DFT-r2SCAN predicts that CoNi3SiGe in P-6m2 has a lattice constant a of 3.923 Å, a lattice parameter c of 4.961 Å, a volumetric mass density of 8.432 g cm⁻³ and a mean nearest-neighbour (NN) spacing of 2.319 Å.

r2SCAN+rVV10 predicts that ZrSnTe4 in Cmc2_1 (pressurized to 1.5 GPa) has a lattice constant a of 4.045 Å, a length of lattice vector b of 15.94 Å, a lattice parameter c of 11.34 Å, a volumetric mass density of 6.540 g cm⁻³, a mean nearest-neighbour (NN) spacing of 2.825 Å and a mean Sn-site bond distance (CN = 4) of 2.865 Å.

DFT-r2SCAN predicts that Nb4W5 in I4/mmm has a lattice constant a of 9.676 Å, a lattice parameter c of 3.208 Å, a volumetric mass density of 14.27 g cm⁻³, a mean nearest-neighbour (NN) spacing of 2.760 Å, a shortest Nb–X distance (X in the first shell) of 2.757 Å and a largest Nb–ligand distance in the first coordination shell of 3.334 Å.

DFT-PBEsol predicts that Sr2CuCrO3S in Pmmn (spins parallel) has a lattice constant a of 3.866 Å, a length of lattice vector b of 3.866 Å, a lattice parameter c of 15.30 Å, a volumetric mass density of 5.387 g cm⁻³ and a mean nearest-neighbour (NN) spacing of 2.170 Å.

DFT-r2SCAN predicts that VRuCoPt in Pmmm has a lattice constant a of 3.612 Å, a length of lattice vector b of 3.685 Å, a lattice parameter c of 3.859 Å, a volumetric mass density of 13.13 g cm⁻³ and a mean nearest-neighbour (NN) spacing of 2.580 Å.

DFT-r2SCAN gives Rb3KCu2Sb2 in Pm (under uniaxial strain of -2.4% in the [100] direction) a lattice constant a of 6.384 Å, a length of lattice vector b of 6.514 Å, a lattice parameter c of 7.139 Å, a volumetric mass density of 3.925 g cm⁻³, a mean nearest-neighbour (NN) spacing of 3.055 Å and a shortest K–X distance (X in the first shell) of 3.617 Å.

DFT-r2SCAN gives TiRh4Al5 in P4/mmm a lattice constant a of 2.955 Å, a lattice parameter c of 15.81 Å, a volumetric mass density of 7.152 g cm⁻³, a mean nearest-neighbour (NN) spacing of 2.593 Å, a shortest Al–X distance (X in the first shell) of 2.561 Å and a largest Al–ligand distance in the first coordination shell of 2.991 Å.

HSE06+D3 gives F in Fmmm (at 6 GPa) a lattice constant a of 2.862 Å, a length of lattice vector b of 4.681 Å, a lattice parameter c of 6.766 Å, a volumetric mass density of 2.784 g cm⁻³, a mean nearest-neighbour (NN) spacing of 1.385 Å and a shortest F–X distance (X in the first shell) of 1.385 Å. In experiments on F2 (solid) at ambient pressure, the density is 1.9 g/cm³.

DFT-PBEsol predicts that TiAl3-type VPt3 (FM spin arrangement) has a lattice constant a of 3.839 Å, a lattice parameter c of 7.812 Å, a volumetric mass density of 18.35 g cm⁻³ and a mean nearest-neighbour (NN) spacing of 2.715 Å. As measured, VPt3 (I4/mmm) has a = 3.861, c = 7.824 Å (diffraction).

DFT-r2SCAN predicts that TiNb5C3 in R3 has a lattice constant a of 5.398 Å, a lattice parameter c of 14.90 Å, a volumetric mass density of 7.269 g cm⁻³ and a mean nearest-neighbour (NN) spacing of 2.176 Å.

r2SCAN+D3(BJ) predicts that C7H3ClN2O2 in P-1 has a lattice constant a of 7.103 Å, a length of lattice vector b of 7.481 Å, a lattice parameter c of 7.687 Å, a volumetric mass density of 1.661 g cm⁻³, a mean nearest-neighbour (NN) spacing of 1.223 Å and a shortest N–X distance (X in the first shell) of 1.156 Å. As measured, it has a = 7.226, b = 7.761, c = 7.797 Å (single crystal, 294 K, single-crystal X-ray diffraction, on the paper's own axes).

DFT-r2SCAN gives Yb2AgAuIn4 in Amm2 a lattice constant a of 7.511 Å, a length of lattice vector b of 4.600 Å, a lattice parameter c of 10.81 Å, a volumetric mass density of 9.873 g cm⁻³, a mean nearest-neighbour (NN) spacing of 2.898 Å and a shortest Ag–X distance (X in the first shell) of 2.827 Å.

r2SCAN+rVV10 gives Ge2H12B2N2 in P2_1/c a lattice constant a of 4.463 Å, a length of lattice vector b of 7.596 Å, a lattice parameter c of 10.85 Å, a volumetric mass density of 2.030 g cm⁻³, a mean nearest-neighbour (NN) spacing of 1.256 Å and a lattice angle β of the conventional cell of 113.0 °.

DFT-r2SCAN predicts that discandium carbide in P-3m1 ((0001)-plane biaxial strain: -0.75%) has a lattice constant a of 3.298 Å, a lattice parameter c of 5.669 Å, a volumetric mass density of 3.170 g cm⁻³, a mean nearest-neighbour (NN) spacing of 2.270 Å, a shortest Sc–X distance (X in the first shell) of 2.270 Å and a largest Sc–ligand distance in the first coordination shell of 2.270 Å.

DFT-r2SCAN gives Bi2TeO6 in Cmce (+1% uniaxial strain along [010]) a lattice constant a of 5.377 Å, a length of lattice vector b of 16.81 Å, a lattice parameter c of 5.372 Å, a volumetric mass density of 8.777 g cm⁻³, a mean nearest-neighbour (NN) spacing of 2.056 Å and a shortest Te–X distance (X in the first shell) of 1.874 Å.

DFT-r2SCAN predicts that YPd in Cmcm has a lattice constant a of 3.748 Å, a length of lattice vector b of 10.50 Å, a lattice parameter c of 4.550 Å, a volumetric mass density of 7.247 g cm⁻³, a mean nearest-neighbour (NN) spacing of 2.904 Å and a shortest interatomic distance involving Pd of 2.892 Å.